## AgBa2TeO6 (I4/m)
DFT-r2SCAN results
remark: without LO-TO splitting
highest zone-center phonon frequency: 667 cm⁻¹

## Al2CoLa3O9 (P-3m1)
r2SCAN+U results
remark: has imaginary modes; without LO-TO splitting
highest zone-center phonon frequency: 793 cm⁻¹

## Cu3O2AsF6 (C2/m)
r2SCAN+rVV10 results
remark: has imaginary modes; without LO-TO splitting
highest zone-center phonon frequency: 784 cm⁻¹

## Li3N (P6/mmm)
DFT-r2SCAN results
remark: has imaginary modes; without LO-TO splitting
highest zone-center phonon frequency: 682 cm⁻¹

## MnAs2F12 (P-1)
r2SCAN+U+rVV10 results
remark: without LO-TO splitting
highest zone-center phonon frequency: 769 cm⁻¹

## strontium fluorapatite (Sr5P3O12F)
DFT-r2SCAN results
remark: without LO-TO splitting
highest zone-center phonon frequency: 1102 cm⁻¹

## Sn2In2S5 (C2/m)
r2SCAN+rVV10 results
remark: without LO-TO splitting
highest zone-center phonon frequency: 340 cm⁻¹

## BiYS3 (P2_1/m)
r2SCAN+rVV10 results
remark: without LO-TO splitting
highest zone-center phonon frequency: 291 cm⁻¹

## SnRhMnO6 (P4_2nm)
PBEsol+U results
remark: without LO-TO splitting
highest zone-center phonon frequency: 748 cm⁻¹

## antiferrodistortive TiSrO3
DFT-r2SCAN results
remark: has imaginary modes; without LO-TO splitting
highest zone-center phonon frequency: 835 cm⁻¹
measured: TiSrO3 (cubic perovskite, Pm-3m): highest zone-centre phonon = 546 cm⁻¹ (earlier experimental reports)

## Dy(HCO2)3 (R3m)
DFT-r2SCAN results
remark: without LO-TO splitting
highest zone-center phonon frequency: 3069 cm⁻¹

## BaSb2Xe5F22 (Fmmm)
DFT-r2SCAN results
remark: has imaginary modes; without LO-TO splitting
highest zone-center phonon frequency: 653 cm⁻¹

## Ga2Cu2TeSe3 (C2)
DFT-r2SCAN results
remark: without LO-TO splitting
highest zone-center phonon frequency: 238 cm⁻¹

## GaPSe4 (P2_1/c)
r2SCAN+rVV10 results
remark: without LO-TO splitting
highest zone-center phonon frequency: 467 cm⁻¹

## RbZn2(BO3)Cl2 (R32)
DFT-r2SCAN results
remark: without LO-TO splitting
highest zone-center phonon frequency: 1262 cm⁻¹

## InAg2F6 (P2_1/c)
DFT-r2SCAN results
remark: has imaginary modes; without LO-TO splitting
highest zone-center phonon frequency: 474 cm⁻¹

## RuFeP4 (P2/m)
DFT-r2SCAN results
remark: without LO-TO splitting
highest zone-center phonon frequency: 497 cm⁻¹

## Pt2GeO6 (C2/m)
r2SCAN+rVV10 results
remark: without LO-TO splitting
highest zone-center phonon frequency: 635 cm⁻¹

## SnBiAgS4 (Imma)
r2SCAN+rVV10 results
remark: without LO-TO splitting
highest zone-center phonon frequency: 318 cm⁻¹

## Mn2FeGaO6 (P1)
r2SCAN+U results
remark: without LO-TO splitting
highest zone-center phonon frequency: 645 cm⁻¹

## Zn2SrBaO2Se2 (P3m1)
DFT-r2SCAN results
remark: without LO-TO splitting
highest zone-center phonon frequency: 598 cm⁻¹

## Ni2Ti2GeSb (I-42d)
DFT-r2SCAN results
remark: without LO-TO splitting
highest zone-center phonon frequency: 294 cm⁻¹

## Mg4Se3S (R3m)
r2SCAN+rVV10 results
remark: without LO-TO splitting
highest zone-center phonon frequency: 375 cm⁻¹

## Y2RuO6 (P21/c)
DFT-r2SCAN results
remark: without LO-TO splitting
highest zone-center phonon frequency: 709 cm⁻¹

## Heusler-type Mn3Si
DFT-r2SCAN results
remark: without LO-TO splitting
highest zone-center phonon frequency: 352 cm⁻¹

## Cu4(NH3)(CN2)2 (P63mc)
DFT-r2SCAN results
remark: without LO-TO splitting
highest zone-center phonon frequency: 3463 cm⁻¹

## Mn3Y2Sb3O14 (C2/m)
r2SCAN+U results
remark: has imaginary modes; without LO-TO splitting
highest zone-center phonon frequency: 810 cm⁻¹

## Cu3PSe4 (I-42m)
DFT-r2SCAN results
remark: without LO-TO splitting
highest zone-center phonon frequency: 354 cm⁻¹

## CoSnF6 (R-3)
r2SCAN+U results
remark: without LO-TO splitting
highest zone-center phonon frequency: 610 cm⁻¹

## MoVF6 (Fm-3m)
r2SCAN+U results
remark: has imaginary modes; without LO-TO splitting
highest zone-center phonon frequency: 674 cm⁻¹

## SrRuO4 (I41/amd)
DFT-r2SCAN results
remark: without LO-TO splitting
highest zone-center phonon frequency: 876 cm⁻¹

## CaLiPO4 (P31c)
DFT-r2SCAN results
remark: without LO-TO splitting
highest zone-center phonon frequency: 1142 cm⁻¹